Q: What does PBEsol give for tetragonal HfTiNbZn [P4mm]?
A: The resistivity times mean free path, ρλ (mean over directions) is 8.220 10⁻¹⁶ Ω m², the resistivity times mean free path, ρλ (in the basal plane) is 6.690 10⁻¹⁶ Ω m², the resistivity times mean free path, ρλ (along c) is 15.15 10⁻¹⁶ Ω m² and the Poisson's ratio (Hill average) is 0.386.

Task: estimate the PBEsol result for tetragonal Fe5NiGa2 [I4/mmm] (under biaxial strain of -2% in the (100) plane).
Answer: density of states within about 0.2 eV of the Fermi level 0.786 states/eV per atom, spin polarisation near the Fermi level -27.88 %, largest spin moment on one atom 2.318 μB, energy relative to the unstrained cell 12.16 meV/atom and mean in-plane stress, positive in tension -8.561 GPa

Q: What does HSE06 give for Mg2AgAlSe4 [I-42m] (+0.8% biaxial strain in the (001) plane)?
A: The calculated smallest direct gap is 2.892 eV, the energy relative to the unstrained cell is 0.498 meV/atom and the mean in-plane stress, positive in tension is 0.392 GPa.

Task: estimate the rVV10 result for TiSn2S6 [P-31m].
Answer: energy of formation -0.74 eV per atom

Task: estimate the LDA result for KCdCl2Br [P4/mmm].
Answer: volume 28.1 Å³ per atom

Q: What does B1WC give for Ga2AlN3 [P3m1] (at 5 GPa)?
A: The calculated band gap is 3.71 eV.
When Ga2AlN3 (alloy, P63mc) is measured, the band gap is 4.09 eV (film, photoluminescence peak).

Task: estimate the WC result for TaV5C3 [R3] (on the lattice of TaNb5C3).
Answer: density of states within about 0.2 eV of the Fermi level 0.952 states/eV per atom

Task: estimate the SOGGA result for tetragonal TaAgAl [I4mm].
Answer: density of states within about 0.2 eV of the Fermi level 0.484 states/eV per atom, mean Fermi velocity 4.030 10⁵ m/s, Drude plasma energy (mean over directions) 4.139 eV, Drude plasma energy (in the basal plane) 4.361 eV, Drude plasma energy (along c) 3.655 eV and resistivity times mean free path, ρλ (mean over directions) 14.93 10⁻¹⁶ Ω m²

Q: What does rev-vdW-DF2 give for rhombohedral Sr2PtAl [R3m] ([11-20] axis strained uniaxially by -2%)?
A: The density of states within about 0.2 eV of the Fermi level is 0.804 states/eV per atom and the mean Fermi velocity is 4.121 10⁵ m/s.

Q: What does r2SCAN give for Al4BP5 [R3m]?
A: The energy of formation is -0.52 eV per atom.

Q: What does vdW-DF-cx give for orthorhombic AlGa4N3O3 [Pmm2]?
A: The volume is 12.3 Å³ per atom.

Q: What does PBEsol give for LiAlSi [F-43m] (remark: without LO-TO splitting)?
A: The top optical phonon is 371 cm⁻¹.

Q: What does r2SCAN give for MoPd3 [P63/mmc]?
A: The density is 11.60 g/cm³, the mean distance to the nearest neighbour is 2.696 Å, the lattice constant a is 5.474 Å, the lattice constant c is 4.582 Å and the mean distance from Pd to its 12 nearest neighbours is 2.763 Å.

Task: estimate the HSE06 result for tetragonal YbNi2Si2 [I4/mmm].
Answer: calculated band gap 0.00 eV

Q: What does PBEsol give for rhombohedral Ga3In2S2 [R-3m]?
A: The bulk modulus is 59 GPa.

Task: estimate the PBEsol result for hexagonal Zr3AuAl3Si2 [P-62m].
Answer: density 6.576 g/cm³, mean distance to the nearest neighbour 2.641 Å, lattice constant a 6.835 Å, lattice constant c 3.793 Å and mean distance from the Au site to its 9 nearest neighbours 2.662 Å

Task: estimate the HISS result for tetragonal Hf2ZrAg [P4/mmm].
Answer: volume 21.5 Å³ per atom

Q: What does PBEsol give for Hg2Mn2S3Te [Pm]?
A: The net moment is 0.00 μB per atom.

Q: What does TM give for Hf2PdN [R-3m]?
A: The volume is 15.0 Å³ per atom.

Task: estimate the PBEsol result for L12 MnNi3 ([110] axis strained uniaxially by -2%).
Answer: lowest optical phonon at the zone centre (negative if imaginary) 220.8 cm⁻¹

Q: What does LDA give for rhombohedral MgCdO2 [R-3m]?
A: The calculated band gap is 1.35 eV.

Q: What does HSE06 give for trigonal Ta2NbTi3C3 [P3m1] (remark: doubtful: it includes the strain energy of another functional's geometry)?
A: The energy of formation is -0.72 eV per atom.

Task: estimate the HSE06 result for GaAlN2 [P4/mmm] (-3% uniaxial strain along [100]).
Answer: calculated smallest direct gap 3.854 eV

Q: What does r2SCAN give for rhombohedral Zr2PdN [R-3m] (same cell size and shape as Ti2PdN)?
A: The mean distance to the nearest neighbour is 2.271 Å and the mean distance from the Zr site to its 3 nearest neighbours is 2.132 Å.

Task: estimate the PBEsol result for orthorhombic VMo3 [Immm].
Answer: Poisson's ratio (Hill average) 0.310, longitudinal speed of sound in a polycrystal 6.585 km/s, transverse speed of sound in a polycrystal 3.455 km/s and elastic Debye temperature 469.7 K

Task: estimate the r2SCAN result for tetragonal Pd2CuIn [P4/mmm].
Answer: resistivity at 300 K 7.8 μΩ cm

Q: What does HSE06+D3 give for rhombohedral Sr2TeBr2 [R-3m]?
A: The calculated band gap is 3.70 eV.

Q: What does PBEsol give for rhombohedral Y2LuAlO6 [R-3] (under biaxial strain of -1% in the (10-10) plane)?
A: The lowest optical phonon at the zone centre (negative if imaginary) is 138.9 cm⁻¹, the mean electronic relative permittivity is 4.354 and the long-wavelength refractive index (mean over directions) is 2.087.

Task: estimate the SevenNet-0 (machine-learned potential) result for rhombohedral BaLaScHfO6 [R3].
Answer: volume 15.5 Å³ per atom

Q: What does r²SCAN+rVV10 give for ReNbB2 [Amm2]?
A: The volume is 10.5 Å³ per atom.

Q: What does PBEsol+SOC give for Ce3Ni2O6 [I4/mmm]?
A: The density of states within about 0.4 eV of the Fermi level is 1.448 states/eV per atom, the largest spin moment on one atom is 0.498 μB and the largest orbital moment on one atom, in size is 0.251 μB.

Task: estimate the PET-MAD-S 1.6 (machine-learned potential) result for cubic Mo3P [Pm-3n] (remark: without LO-TO splitting).
Answer: top optical phonon 304 cm⁻¹